Computed values

Compound; Space group; System; Method; Remark; Result; experiment
AlBN2; No. 115; -1.5% strain applied along the [100] axis; PET-OMat-S (machine-learned potential); -; "strain energy per atom 3.323 meV per atom; σ (uniaxial, tension positive) -8.502 GPa"; -
YSc2AlN4; Cmmm; -; HSE06; -; calculated minimum direct band gap 1.262 eV; -
HOF; P212121; at 4 GPa; DD-RSH-CAM; -; calculated minimum direct band gap 11.50 eV; -
Rb2ThAu2S4; No. 12; -; HSEsol; -; calculated band gap 1.67 eV; -
Zr3V2NbN6; No. 156; -; MACE-MPA-0 (machine-learned potential); -; formation energy -1.32 eV atom⁻¹; -
PtCd2; No. 63; -; HSE06; -; density of states N(E) averaged over approximately E_F ± 0.2 eV 0.279 states/eV per atom; -
chalcopyrite zinc silicon nitride; -; -; r²SCAN; -; volume per atom 10.2 Å³ per atom; -
W2TaMo3; No. 99; -; PET-OMat-S (machine-learned potential); -; volume per atom 16.3 Å³ per atom; -
TiMnAlGa; I4/mmm; -; PBEsol; -; net magnetization 0.59 Bohr magnetons per atom; -
MgBe4SSe4; No. 119; -; HSE06; -; formation energy -1.03 eV atom⁻¹; -
NaMgAs; P4/nmm; -; rSCAN; -; calculated band gap 1.65 eV; -
ordered In0.75Al0.25As; No. 25; -; HISS; -; calculated minimum direct band gap 1.353 eV; -
ordered Ba0.5Ca0.5; No. 123; -; HISS; -; "density of states N(E) averaged over approximately E_F ± 0.2 eV 1.405 states/eV per atom; Fermi-surface average of v_F 2.636 10⁵ m/s"; -
MnCu4In; F-43m; -; PET-OMat-S (machine-learned potential); without LO-TO splitting; highest Γ-point phonon frequency 319 cm^-1; -
CuGaSSe; No. 24; -; PET-MAD-S 1.6 (machine-learned potential); -; formation energy -0.65 eV atom⁻¹; -
Sr2Sn4TeS5; No. 5; -; revTPSS; -; electron effective mass m* 0.48 m0; -
ScNiPdIn; No. 216; -; r²SCAN; -; volume per atom 16.3 Å³ per atom; -
copper(II) metasilicate; No. 51; +3% strain applied along the [010] axis; r²SCAN+D3(BJ); "not the ground state; doubtful"; "lattice parameter a 8.658 Å; unit-cell edge length c 4.518 Å"; CuSiO3 (orthorhombic, CuGeO3 type, Pmma): a = 8.774, b = 2.833, c = 4.636 Å (powder, standard setting, X-ray diffraction, on the paper's own axes)
NaSrTlCl6; No. 149; -; MACE-MPA-0 (machine-learned potential); -; bulk modulus B 14 GPa; -
Ti2SiC; No. 123; -0.5% strain applied along the [100] axis; SevenNet-l3i5 (machine-learned potential); -; volume per atom 13.6 Å³ per atom; -
Ag3NbO4; No. 44; -; r²SCAN; "doubtful: it relaxed to a cell whose proportions differ from the given one's by over 8%; without LO-TO splitting"; highest Γ-point phonon frequency 861 cm^-1; -
ordered Si0.5Ge0.5; No. 51; under 1 GPa pressure; r²SCAN; -; "maximum distance from Ge to its first-shell neighbors 2.429 Å; change in cell volume -1.143 %"; -
TaPt; No. 51; -; MACE-MPA-0 (machine-learned potential); without LO-TO splitting; highest Γ-point phonon frequency 143 cm^-1; -
In2PAs; P3m1; -2.4% biaxial strain in the (0001) plane; r²SCAN; without LO-TO splitting; highest Γ-point phonon frequency 336 cm^-1; -